First-principles data

CaCl₆Cr (R3̄) by r2SCAN → elastic constant C13 19.34 GPa, elastic constant C33 46.51 GPa, elastic constant C44 17.68 GPa, highest spin moment of any atom 2.410 Bohr magnetons, Poisson's ratio νH in the Hill approximation 0.289, polycrystalline longitudinal sound velocity 4.092 km s⁻¹
V2Ta2Mo3 (C2/m) by r2SCAN → density of states within about 0.2 eV of the Fermi energy 0.727 states/eV per atom
Ge2Te (Cmcm) by LDA → atomic volume 26 A^3/atom
Te₂Zr (R3̄m) by MACE-MPA-0 (machine-learned potential) (remark: doubtful: it includes the strain energy of another functional's geometry) → ΔHf -0.9 eV atom⁻¹ [expt.: Te2Zr (P-3m1): formation enthalpy = -294.1 kJ/mol (powder, 298.15 K, fluorine combustion calorimetry)]